* PdNiGeSi (Pmn21), (100) surface, 6.7 Å film: r2SCAN meta-GGA ⟨d$_{NN}$⟩ 2.315 Å, z$_{max}$ − z$_{min}$ of the slab's atomic positions 5.029 Å, closest atom–atom distance 2.198 Å
* scheelite-type YVO$_{4}$: B3LYP calculated max. energy gap near E$_{F}$ 4.648 eV, calculated energy of the lowest unoccupied state relative to the highest occupied state 4.648 eV; vs experimental value: YVO4 (zircon, I41/amd): band gap = 3.8 eV (single crystal, optical absorption and reflectance)
* hexagonal YbCdSn (P$\bar{6}$2m), (10$\bar{1}$0) surface, 12.9-Å-thick slab: DFT (PBEsol) surface energy σ 0.98 J/m^2
* monoclinic TiNbSi$_{4}$ (C2/m): r2SCAN meta-GGA average volume per atom 14.6 Å3/atom
* TaTi5C4Si2 (P-3m1), V substituting for Ti (site 1 of 3), 1 in 20: r2SCAN meta-GGA electronic DOS in a window of about ±0.4 eV centered on the Fermi energy 0.322 states/eV per atom
* monoclinic Hf$_{2}$Zr$_{2}$CoRuSi$_{4}$ (Cm): DFT-LDA electronic DOS in a window of about ±0.4 eV centered on the Fermi energy 0.578 states/eV per atom
* monoclinic Hf$_{2}$ZrTi$_{3}$N$_{6}$ (Cm), $\mathrm{Bi_{Ti}}$ center (site 3 of 3), doped with 16.7% bismuth: r²SCAN+rVV10 electronic DOS in a window of about ±0.4 eV centered on the Fermi energy 0.368 states/eV per atom
* MgCd3STe3 (P3m1), (11-20) surface, 11.1 Å film: DFT (PBEsol) E$_{vac}$ − E$_{VBM}$ 5.36 eV
* orthorhombic VCr$_{3}$ (Cmcm), neutral $\mathrm{Va_{Cr}}$ center (next to 4 Cr and 4 V), calculated in a cell of 32 atoms: r²SCAN+rVV10 electronic DOS in a window of about ±0.4 eV centered on the Fermi energy 0.694 states/eV per atom
* trigonal Sr$_{3}$SSe$_{2}$ (P$\bar{3}$m1): r2SCAN meta-GGA electron band mass 0.40 m_e
* tetragonal Cu$_{2}$CdO$_{4}$ (I4$_{1}$/a), $\mathrm{Se_{O}}$ center, doped with 12.5% selenium: DD-RSH-CAM calculated max. energy gap near E$_{F}$ 1.642 eV, calculated energy of the lowest unoccupied state relative to the highest occupied state 1.642 eV
* hexagonal Ti$_{4}$InSbN$_{2}$ (P$\bar{6}$m2), (11$\bar{2}$0) surface, 7.9-Å-thick slab: MACE-MPA-0 (machine-learned potential) surface energy σ 1.49 J/m^2
* rhombohedral AuSn$_{2}$Sb (R$\bar{3}$m), (11$\bar{2}$0) surface, 8.4-Å-thick slab: r²SCAN+SOC (remark: doubtful: it includes the strain energy of another functional's geometry) surface energy σ 0.53 J/m^2
* eta-Fe$_{5}$Si$_{3}$: rMS-RPBEl electronic DOS in a window of about ±0.4 eV centered on the Fermi energy 0.698 states/eV per atom, spin polarization near the Fermi level -48.45 %, maximum local spin moment 2.053 μ_B; vs experimental value: ordered moment = 1.55 μB (Mn5Si3 type, for Fe, other of two inequivalent Fe sites)
* monoclinic ZrSn$_{3}$S$_{6}$Te$_{2}$ (Cm): r2SCAN meta-GGA unit-cell edge length a 13.06 Å, lattice constant b 7.963 Å, unit-cell edge length c 7.327 Å
* Ca2Pt3InAl4 (P-4m2), neutral Ca interstitial, 30-atom cell, from the pure elements: r²SCAN+SOC (remark: doubtful: it includes the strain energy of another functional's geometry) defect formation energy 2.45 eV
* Mo2VO6 (P42/mnm), neutral Mo vacancy, 36-atom cell, from the pure elements: GAM (remark: doubtful: it includes the strain energy of another functional's geometry) defect formation energy 1.06 eV
* tetragonal Fr$_{2}$TaOCl$_{5}$ (I4mm), (100) surface, 10.6-Å-thick slab: r2SCAN meta-GGA calculated minimum direct band gap 2.988 eV
* orthorhombic MgZnSe$_{2}$ (Pmn2$_{1}$): HLE17 (remark: doubtful) m$_{h}$* (harmonic average over directions) 0.518 m_e
* rhombohedral KOsF$_{6}$ (R$\bar{3}$), (11$\bar{2}$0) surface, 11.3-Å-thick slab: r2SCAN meta-GGA electron affinity 6.09 eV
* trigonal SrGa$_{2}$Si$_{2}$ (P$\bar{3}$m1), (11$\bar{2}$0) surface, 4.2-Å-thick slab: HSE06 hybrid DFT (remark: doubtful: it includes the strain energy of another functional's geometry) surface energy σ 0.72 J/m^2
* K5CuSb2 (R-3m), (10-10) surface, 6.8 Å film: DFT (PBEsol) surface energy σ 0.43 J/m^2
* rhombohedral LaAuSTe (R$\bar{3}$m): optB86b-vdW electronic DOS in a window of about ±0.2 eV centered on the Fermi energy 0.029 states/eV per atom
* 2H-NbS$_{2}$ (P6$_{3}$/mmc), $\mathrm{Ge_{S}}$ center, doped with 25% germanium: MS2 electronic DOS in a window of about ±0.4 eV centered on the Fermi energy 0.503 states/eV per atom